HSE06 run on CoPtSi4 in P4/mmm finished: highest zone-center phonon frequency of the computed cell = 451.6 1/cm
SevenNet-l3i5 (machine-learned potential) run on In2S3 in Imm2, orthorhombic, uniaxially strained by +1% along [100] finished: atomic volume = 28 Å3/atom; vs experiment: unstrained In2S3 (R-3c): volume = 21.83 Å³/atom (diffraction)
MACE-MPA-0+D3(BJ) (machine-learned potential) run on Bi3SbTe4S2 in Pm, monoclinic finished: formation energy per atom = -0.3 eV/atom
HSE06 run on chalcostibite CuSbS2 in Pnma finished: computed band gap E_g = 1.7 eV; vs experiment: optical gap = 1.5 eV (surface oxidised to antimony oxide, optical measurements)
HSE06 run on Mo6GaSb in Pm-3 finished: near-Fermi-level density of states (DOS, window half-width ≈ 0.2 eV) = 0.420 states/eV per atom
AM05 run on Ba4SeS5 in Cm, monoclinic (remark: doubtful: it includes the strain energy of another functional's geometry) finished: formation energy per atom = -1.6 eV/atom
r²SCAN run on Ti2Ge in I4/mcm, tetragonal finished: volumetric mass density = 5.772 g/cm3, average distance from each atom to its closest neighbor = 2.615 Å, unit cell dimension a = 6.185 Å, length of lattice vector c = 5.065 Å, smallest separation between any titanium atom and another atom = 2.656 Å
TM run on Al2B4N3P3 in C222 (remark: doubtful: it includes the strain energy of another functional's geometry) finished: formation energy per atom = -0.4 eV/atom
PBEsol run on Pb4SnSe2Te3 in R3m, rhombohedral, (0001) biaxial strain, ε = -1.5% finished: atomic volume = 30 Å3/atom
PBEsol+SOC run on Ba3RhO6 in C2/m, monoclinic (remark: not the ground state) finished: near-Fermi-level density of states (DOS, window half-width ≈ 0.2 eV) = 0.360 states/eV per atom, largest local magnetic moment (spin contribution) = 1.398 μB, highest atom-resolved orbital moment m_L in absolute value = 0.008 μB
SevenNet-0 (machine-learned potential) run on LiSnBr3 in P21/m, monoclinic finished: atomic volume = 34 Å3/atom
r2SCAN+SOC run on FeBe3 in P4/mmm, tetragonal, uniaxially strained by -1.6% along [110] (remark: not the ground state) finished: net spin moment = 0.0 μB per atom
HSE06+D3 run on Se2S in C2, monoclinic, (010) biaxial strain, ε = +0.5% (remark: without LO-TO splitting) finished: highest phonon wavenumber at q = 0 (without LO–TO splitting) = 371 1/cm
TPSSh run on InAl2P2Sb in Cm finished: computed band gap E_g = 1.6 eV
r²SCAN run on NbCo3Al2 in P4/mmm, tetragonal finished: unit cell dimension a = 2.782 Å, length of lattice vector c = 9.404 Å, volumetric mass density = 7.386 g/cm3, average distance from each atom to its closest neighbor = 2.475 Å, mean separation ⟨d⟩ between niobium and its 12 closest neighbors = 2.712 Å
PET-OMat-S (machine-learned potential) run on CsMgAgTe2 in I-4m2, tetragonal finished: atomic volume = 35 Å3/atom
r²SCAN run on B5P2AsBi2 in C2, monoclinic (remark: without LO-TO splitting) finished: highest phonon wavenumber at q = 0 (without LO–TO splitting) = 727 1/cm
PBEsol run on InAl2P2As in P3m1, trigonal finished: average electron effective mass = 0.34 m_e
LDA run on Na2HgBr3Cl in Amm2 (remark: doubtful: it includes the strain energy of another functional's geometry) finished: alloy formation enthalpy from the Cmmm parent compounds Na2HgBr4 and Na2HgCl4 = 6.223 meV per atom
HSE06 run on B2AsP in R3m, rhombohedral, superlattice, 1/1 stacking finished: computed band gap E_g = 1.8 eV
r²SCAN run on Sc3Al2N5 in R-3m, rhombohedral (remark: without LO-TO splitting) finished: highest phonon wavenumber at q = 0 (without LO–TO splitting) = 756 1/cm
CAM-B3LYP run on orthorhombic BaSi2, -3% uniaxial deformation along [010], cell otherwise fixed finished: computed E_g^dir = 4.249 eV; vs experiment: BaSi2 (Pnma): smallest direct gap = 1.39 eV (film, 500 nm, 295 K, direct absorption edge from photocurrent spectrum)
PBEsol run on SnGe in Cmc21 finished: near-Fermi-level density of states (DOS, window half-width ≈ 0.2 eV) = 0.536 states/eV per atom, mean Fermi velocity ⟨v_F⟩ = 7.860 10⁵ m/s, Drude plasma energy ħω_p averaged over directions = 6.684 eV, direction-averaged ρλ = 11.37 10⁻¹⁶ Ω m²
HSE06+BSE run on BaCdF4 in Cmc21 finished: exciton binding energy (lowest direct state) = 1.190 eV, lowest bright exciton energy = 5.093 eV, refractive index n at 589 nm with electron-hole interaction = 1.608